First-principles data

crystal & symmetry & system & functional & remark & result & experiment \\
\hline
PtVS4 & C2/m & - & PBE & - & electronic DOS in a window of about ±0.2 eV centered on the Fermi energy 0.357 states/eV per atom; spin polarization near the Fermi level 72.31 %; largest atomic spin magnetic moment 1.456 μB & - \\
CaBe2Ge2 & P4/nmm & - & r2SCAN+D3(BJ) & - & electronic DOS in a window of about ±0.2 eV centered on the Fermi energy 0.149 states/eV per atom & - \\
AsSb3 & Cm & +0.5% biaxial strain parallel to (100) & r2SCAN & doubtful & electronic DOS in a window of about ±0.2 eV centered on the Fermi energy 0.040 states/eV per atom & - \\
LiGa & Fd-3m & - & PBEsol & doubtful & electronic DOS in a window of about ±0.2 eV centered on the Fermi energy 0.127 states/eV per atom & - \\
HgSiCSe & - & freestanding sheet & PBE & - & electronic DOS in a window of about ±0.2 eV centered on the Fermi energy 0.419 states/eV per atom & - \\
RuZrSi & P-62m & -2% biaxial strain parallel to (0001) & PBEsol & - & electronic DOS in a window of about ±0.2 eV centered on the Fermi energy 0.455 states/eV per atom & - \\
Sn3CdO4 & Pmm2 & - & PBE+D3(BJ) & doubtful & electronic DOS in a window of about ±0.2 eV centered on the Fermi energy 0.069 states/eV per atom & - \\
MoVC & P3m1 & biaxially strained by +1% in the (11-20) plane, cell otherwise fixed & r2SCAN & - & electronic DOS in a window of about ±0.2 eV centered on the Fermi energy 0.488 states/eV per atom; mean Fermi speed 4.721 10⁵ m/s; E(ε) − E(0) 4.428 meV per atom; mean in-plane stress (negative in compression) 6.157 GPa & - \\
FeB & Cmcm & - & PBE & - & electronic DOS in a window of about ±0.2 eV centered on the Fermi energy 0.738 states/eV per atom; mean Fermi speed 2.970 10⁵ m/s; spin polarization near the Fermi level -42.45 %; largest atomic spin magnetic moment 1.484 μB; orientationally averaged unscreened plasma frequency 5.205 eV; bulk resistivity × MFP, directional mean 6.576 10⁻¹⁶ Ω m² & FeB (Pnma): ordered moment = 1.1 μB (for Fe, 4 K, magnetisation) \\
CuCoSi2 & Pmn2_1 & at the lattice parameters of CoCuGe2 & PBEsol & - & electronic DOS in a window of about ±0.2 eV centered on the Fermi energy 0.471 states/eV per atom & - \\
Au2AgSb & R-3m & under an applied pressure of 4.5 GPa & PBEsol & - & electronic DOS in a window of about ±0.2 eV centered on the Fermi energy 0.419 states/eV per atom & - \\
Ta & Fm-3m & - & MS2 & - & electronic DOS in a window of about ±0.2 eV centered on the Fermi energy 1.176 states/eV per atom; mean Fermi speed 5.791 10⁵ m/s & - \\
Sn2VS6 & - & freestanding sheet & PBE & doubtful & electronic DOS in a window of about ±0.2 eV centered on the Fermi energy 0.422 states/eV per atom & - \\
NiCoB & Fmmm & -3.6% biaxial strain parallel to (100) & PBEsol & - & electronic DOS in a window of about ±0.2 eV centered on the Fermi energy 0.836 states/eV per atom; spin polarization near the Fermi level -25.94 %; largest atomic spin magnetic moment 0.547 μB; E(ε) − E(0) 40.62 meV per atom; mean in-plane stress (negative in compression) -22.08 GPa & - \\
Sn2Ag3Ni3 & R3m & under an applied pressure of 20 GPa & PBE & - & electronic DOS in a window of about ±0.2 eV centered on the Fermi energy 0.426 states/eV per atom & - \\
LaLi4Rb & P6/mmm & -3% strain along [0001], no Poisson relaxation & PBEsol & - & electronic DOS in a window of about ±0.2 eV centered on the Fermi energy 0.874 states/eV per atom; E(ε) − E(0) 1.825 meV per atom; applied uniaxial stress (σ > 0 for tension) -0.447 GPa & - \\